Simulation summary

formula  space group  experiment  theory  elastic constant C33 [GPa]  elastic constant C44 [GPa]  elastic constant C66 [GPa]
rutile SnO2  P42/mnm  C33 = 449.6 GPa (cassiterite (rutile structure), 298 K), C44 = 103.1 GPa (single crystal, 300 K), C66 = 207.4 GPa (cassiterite (rutile structure), 298 K)  revPBE  363  81.8  170
Ta  Im-3m  C44 = 82.47 GPa (single crystal, 298 K, ultrasonic pulse superposition)  BEEF-vdW  259  80.2  80.2
AlB2-type VB2  P6/mmm  -  rVV10  473  223  278
CuInTe2  I-42d  -  vdW-DF-cx  64.2  26.3  27.0
xenotime TbPO4  -  -  HSE06  380  73.1  17.2
Be4Si2O7(OH)2  Cmc21  -  r²SCAN+D4  243  98.0  65.4
alpha-WB  -  -  optB86b-vdW  586  224  254
GdAl2  Fd-3m  C44 = 64.61 GPa (4 K, measured elastic constants)  revPBE  156  55.9  55.9
AlB2-type HfB2  P6/mmm  -  AM05  481  282  281
cubic RbBH4  F-43m  -  r²SCAN+rVV10  40.5  5.9  5.9
zinc-blende CuCl  F-43m  C44 = 13.6 GPa (cubic, single crystal, 298 K)  PBEsol  71.1  16.3  16.3
Pb5Ge3O11  P3  C33 = 93 GPa (298 K, ultrasonic pulse superposition), C44 = 22.4 GPa (298 K, ultrasonic pulse superposition), C66 = 21.3 GPa (298 K, ultrasonic pulse superposition)  HSEsol  83.2  20.5  21.8